Task: estimate the an optimally tuned hybrid with spin-orbit coupling result for matlockite PbClF.
Answer: calculated energy gap 5.1 eV
Measurements on it find a band gap of 5.2 eV (single crystal, reflection spectroscopy).

Q: What does r²SCAN+rVV10 give for cubic LaPtSn intermetallic (F4̄3m)?
A: The calculated energy gap is 0.0 eV.